First-principles data

formula; symmetry; case; functional; cell volume per atom [Å^3/atom]; observed
Br2CsF2Rb; #107; at 2 GPa; HSE06; 27.2; -
I6LiRbTe; #149; -; HISS; 46.0; -
ordered MgS0.5Se0.5; #166; biaxial ε∥ = -2%, (0001) plane; PBEsol; 18.2; -
CoPdSn2; P-3m1; -; PBEsol; 18.0; -
F2La2OSe; #166; -; r²SCAN; 18.5; -
Cd3STe2; #44; biaxial ε∥ = -3%, (001) plane; HSE06; 31.0; -
chalcopyrite BeGeN2; -; biaxial ε∥ = +0.8%, (001) plane; PET-OMat-S (machine-learned potential); 9.5; -
CTa2; #162; -; SOGGA11; 14.2; CTa2 (P-3m1): volume = 13.77 Å³/atom (293 K, diffraction)
CaRu2Si2Y; #99; -; r²SCAN+SOC; 19.5; -
CrB-type ScSi; Cmcm; -; HSE06; 18.0; -
Pd8CuAu; Cmmm; -; PBEsol; 14.5; -
ClHNa2O; #11; -; r²SCAN+D3(BJ)-ATM; 14.7; -
Nb4V3Mo2; P-3m1; -; r²SCAN; 15.9; -
NbNi6Si; #187; -; LDA; 10.9; -
TeZr; #129; -; r²SCAN; 26.3; TeZr (P-6m2): volume = 23.68 Å³/atom (diffraction)
B4Nb2Ti; #71; -; HSE06; 10.1; -
zinc-blende AlP; F-43m; +1.5% biaxial strain in the (111) plane; PET-OMAD-S (machine-learned potential); 20.9; -
Ga3Hf2W; #166; -; PBEsol; 16.8; -
CsIF6; R-3; -2% biaxial strain in the (10-10) plane; PET-MAD-S 1.6 (machine-learned potential); 18.2; -
K2TiO3; Imm2; -; r²SCAN; 15.6; -
BaZrAsPO8; Cm; -; r²SCAN; 15.5; -
Sn2PbSi; C2/m; -; HSE06; 32.1; -
AlLi2; #63; -; PBEsol; 16.1; -
KRuSe2; R3m; -; PET-OMat-S (machine-learned potential); 23.7; -